Calculated properties

NNbO(110) [I4_1md], t_film = 5.6 Å / HSE06@PBE / calculated lowest direct bandgap 3.352 eV; vs experiment: NNbO (P21/c): optical gap = 2.1 eV (at an unstated temperature, on a film)
monoclinic GeP / r²SCAN / calculated lowest direct bandgap 0.906 eV; vs experiment: band gap = 0.9 eV